Calculated properties

Task: estimate the DFT-PBE result for Fe2Ti4O [C2/m] (+1% (001) biaxial strain) (remark: doubtful).
Answer: cell volume per atom 13.4 Å^3/atom
In experiments on unstrained Fe2Ti4O (Fd-3m), the volume is 12.82 Å³/atom (diffraction).

Q: What does DFT-PBEsol give for In3Ga4P2As5 [R3m]?
A: The cell volume per atom is 24.2 Å^3/atom.

Q: What does rigid-ion Morse (force field) give for Zn3CaO4 [R3m]?
A: The cell volume per atom is 13.2 Å^3/atom.

Task: estimate the rSCAN result for BiInAu4 [P-6m2] (8 GPa).
Answer: cell volume per atom 19.4 Å^3/atom

Q: What does PET-OMat-S (machine-learned potential) give for InAlN2 [P3m1] (+2% biaxial strain in the (0001) plane)?
A: The cell volume per atom is 13.6 Å^3/atom.

Q: What does PBE+D3(BJ) give for TiZrI8 [C2]?
A: The cell volume per atom is 37.6 Å^3/atom.

Q: What does DFT-PBEsol give for layered hexagonal aluminum nitride?
A: The cell volume per atom is 9.8 Å^3/atom.
Experiment gives AlN (P63mc) a volume of 10.43 Å³/atom (diffraction).

Q: What does DFT-PBE give for Si3GeSn2 [I-4m2] (2 GPa)?
A: The cell volume per atom is 25.1 Å^3/atom.

Q: What does GFN1-xTB (tight binding) give for SnSi2Ge3 [P3m1] (+3% (0001) biaxial strain)?
A: The cell volume per atom is 25.6 Å^3/atom.

Q: What does DFT-PBEsol give for Al4Co2RhRu [Pmm2] (+1.5% [001] uniaxial strain)?
A: The cell volume per atom is 12.4 Å^3/atom.

Task: estimate the PET-OMat-S (machine-learned potential) result for HfCoO3 [R-3].
Answer: cell volume per atom 11.7 Å^3/atom

Task: estimate the DFT-PBEsol result for Ir2TiTa [P4/mmm].
Answer: cell volume per atom 15.1 Å^3/atom

Task: estimate the PET-MAD-S 1.6 (machine-learned potential) result for Nb2RbO5 [Cmmm] (-0.75% (001) biaxial strain).
Answer: cell volume per atom 12.6 Å^3/atom

Task: estimate the PET-OMat-S+D3(BJ) (machine-learned potential) result for InScN2 [P4/mmm] (+0.75% [001] uniaxial strain).
Answer: cell volume per atom 12.1 Å^3/atom

Task: estimate the DFT-PBE result for BiHgO2 [P4mm] (4 GPa).
Answer: cell volume per atom 17.3 Å^3/atom

Task: estimate the SevenNet-l3i5 (machine-learned potential) result for CuSnO3 (copper stannate) [R32].
Answer: cell volume per atom 11.7 Å^3/atom